DFT results

## SnAuZnLi [F-43m], at a pressure of 1.5 GPa
optB86b-vdW results
volume: 17.4 Å³ per atom

## WMoNi$_2$Si$_8$ [C222]
WC results
remark: doubtful: it includes the strain energy of another functional's geometry
formation energy: -0.08 eV per atom

## WAsBr [P-6m2]
PBEsol results
density of states within about 0.4 eV of the Fermi level: 0.521 states/eV per atom

## YGa$_3$In$_2$N$_6$ [P3m1], -1.5% (0001) biaxial strain
HSE06@PBE results
theoretical band gap: 1.62 eV

## Al$_2$Ga$_3$InP$_6$ [Pm]
PBE results
remark: doubtful
electron effective mass: 0.21 electron masses

## CdZnO2 [R3m]
HSE06 results
theoretical band gap: 1.23 eV

## ScFeLa$_2$O$_6$ [P4/mmm], at a pressure of 10 GPa
PBEsol results
lattice constant a: 3.875 Å
lattice constant c: 7.627 Å
density: 6.883 g/cm³
mean distance to the nearest neighbour: 2.048 Å
shortest distance from Fe to its first shell of neighbours: 1.818 Å
longest distance from Fe to its first shell of neighbours: 1.937 Å

## BiLi$_3$ [Fm-3m], at a pressure of 2 GPa
r2SCAN results
electron effective mass: 0.34 electron masses

## SnMg$_2$SiN$_4$ [I-4]
r2SCAN results
electron effective mass: 0.28 electron masses

## CsGeBr3 [Pm-3m], on the lattice of CsSnBr3
r2SCAN results
theoretical smallest direct gap: 1.369 eV

## AlNiRuTi [P4mm]
PET-OMat-S (machine-learned potential) results
volume: 13.6 Å³ per atom

## CaCsI$_2$Br [Pmmm], +2% (001) biaxial strain
GW (G0W0 from LDA) results
theoretical band gap: 5.46 eV

## CuKH$_3$ [I4/mcm], +1.5% (001) biaxial strain
HSE06 results
theoretical band gap: 0.00 eV

## Pb$_2$RbPBr$_2$ [P-6m2], -2% (0001) biaxial strain
RPBE results
energy relative to the unstrained cell: 4.242 meV/atom
mean in-plane stress, positive in tension: -0.983 GPa

## Cu$_2$BaSe$_2$ [I4/mmm]
GW (G0W0 from PBE) results
remark: doubtful: the step to a band edge, which was taken from another method's bands, may not hold here
theoretical smallest direct gap: 0.717 eV
lab value: Cu2BaSe2 (Pnma): band gap = 1.63 eV (diffuse reflectance)

## SnGeSeS$_3$ [P1], -1% axial strain in the [001] direction
PBE results
electron effective mass: 0.32 electron masses

## Na2WO4 [Fd-3m], at 5 GPa
PBE results
lattice constant a: 9.010 Å
density: 5.337 g/cm³
mean distance to the nearest neighbour: 1.954 Å
shortest distance from Na to its first shell of neighbours: 2.344 Å
longest distance from Na to its first shell of neighbours: 2.344 Å
change in volume: -7.586 %
lab value: Na2WO4 (Fd-3m) at ambient pressure: a = 9.13 Å (298 K, time-of-flight neutron powder diffraction)

## NaTl-type ZnLi
PET-OMAD-S (machine-learned potential) results
longitudinal speed of sound in a polycrystal: 4.409 km/s
transverse speed of sound in a polycrystal: 2.528 km/s
elastic Debye temperature: 348.0 K

## Sn$_3$SrBa$_2$O$_9$ [Cmmm]
r2SCAN results
theoretical smallest direct gap: 2.002 eV

## Pb2ZrTiO6 [P4mm]
MACE-MPA-0+D3(BJ) (machine-learned potential) results
energy relative to the Amm2 structure: -6.51 meV/atom

## 2H-GaCuO$_2$
HSE06 results
theoretical band gap: 2.43 eV
lab value: GaCuO2 (phase not stated): optical gap = 3.6 eV (direct absorption edge, at F and L points)

## Al8P3NAs4 [R3m]
GFN1-xTB (tight binding) results
volume: 20.3 Å³ per atom

## GePbCSn [P-4m2], -1.6% biaxial strain in the (001) plane
PBE+D3(BJ) results
mean in-plane stress, positive in tension: -1.237 GPa

## AlBN$_2$ [C2/m]
HSE06 results
theoretical band gap: 4.13 eV

## BaCaTi2O6 [P4/mmm], +2% uniaxial strain along [001], other dimensions held
PET-OMAD-S (machine-learned potential) results
energy relative to the unstrained cell: 4.446 meV/atom
uniaxial stress, positive in tension: 5.766 GPa

## CdMnO$_2$ [P4/mmm]
SCAN results
remark: not the ground state
density of states within about 0.2 eV of the Fermi level: 0.053 states/eV per atom
spin polarisation near the Fermi level: 87.56 %
largest spin moment on one atom: 4.578 μB

## FeAu7 [I4/mmm], -2% uniaxial strain along [110]
EAM (force field) results
energy relative to the unstrained cell: 1.264 meV/atom
uniaxial stress, positive in tension: -1.206 GPa

## AlTaN$_2$ [P-6]
PET-OMat-S (machine-learned potential) results
bulk modulus: 233 GPa

## ZnMgO$_2$ [P3m1]
SevenNet-l3i5 (machine-learned potential) results
elastic constant C44: 43.17 GPa

## CsLuSeTe [Pmm2]
PET-OMat-S (machine-learned potential) results
formation energy: -1.29 eV per atom

## GaFe$_6$As [P-6m2], NM calculation
PBE results
volume: 11.2 Å³ per atom

## zinc-blende AgCl
GFN1-xTB (tight binding) results
volume: 27.7 Å³ per atom
lab value: AgCl (Fm-3m): volume = 21.33 Å³/atom (diffraction)